First-principles data

Si: the Si(001) surface with 2 As, 1 P and 1 H added, structure 6ce82b was studied in r²SCAN, where its energy from the start equals -4.22 eV.
GaAs with 10^16.1 cadmium dopant atoms per cubic centimetre, synthesized at 875 °C with the anion share set to 0.5 was studied in our DFT code (r²SCAN) (remark: in holes, at the solubility limit), where its log10 of the doping limit per cm³ equals 19.85.
Within r²SCAN, orthorhombic Er-Mg-Co compound Er2MgCo2 [Cmmm] is found to have a density of 7.58 g/cm³, an energy above competing phases of 8 meV/atom and a states at Fermi level of 0.65 per eV per atom.
trigonal stannous iodide [P-3m1] was studied in HSE06+D3, where its calculated band gap equals 2.18 eV. As measured, SnI2 (C2/m) has a band gap of 2.4 eV.
Within HSE, ScGaS3 [P-3m1] is found to have a calculated least direct gap of 1.86 eV.
Within our DFT code (rVV10), LAU-type SiO2 at 385 K and 3 bar (20% Xe in Kr) is found to have a selectivity of 13.7.
tetragonal BeGa2O4 (beryllium gallium oxide) [I-42d] was studied in HSE, where its calculated band gap equals 4.76 eV.
Within r²SCAN, tetragonal TlBi(PO4)2 [I-4m2] is found to have a density of 6.63 g/cm³, an energy above competing phases of 50 meV/atom and a cohesive energy of 4.70 eV/atom.
Within VASP (PBEsol), CdTe, doped with 10^17 cm⁻³ Na, grown at 700 °C with anion share 1 is found to have a log10 of the holes per cm³ of 17.79 and a log10 of the compensating charge per cm³ of 15.48.
hexagonal Zr3Mn3AlAs2 (zirconium manganese aluminum arsenide) [P-62m] was studied in r²SCAN, where its net moment equals 0.91 μB/atom.
vacancy-ordered double perovskite Rb2ZrI6 was studied in r²SCAN+rVV10, where its energy of formation equals -1.40 eV/atom.
Within r²SCAN, monoclinic Rh-Ga compound Rh2Ga9 [Pc] is found to have a volume of 16.3 Å³/atom. Measurements on Rh2Ga9 (Pc) find a volume of 16.40 Å³/atom (diffraction).
Within our DFT code (LDA), ⅔ H + ⅓ F on diamond (111) at −1% strain is found to have a grafting energy of 0.243 eV per site.
Within VASP (PBEsol with hybrid band edges), BP with 10^19.05 beryllium dopant atoms per cubic centimetre, synthesized at 1100 °C with the anion share set to 1 is found to have a log10 of the holes per cm³ of 18.82, an acceptor level of 0.0792 eV, a log10 of the solubility per cm³ of 18.29 and a supersaturation of 0.404 eV.
Within HSE, orthorhombic CsCaHfF7 (cesium calcium hafnium fluoride) [Cmcm] is found to have a calculated band gap of 8.91 eV.
cubic Rb2LiYF6 (rubidium lithium yttrium fluoride) [Fm-3m] was studied in HSE, where its calculated least direct gap equals 9.35 eV.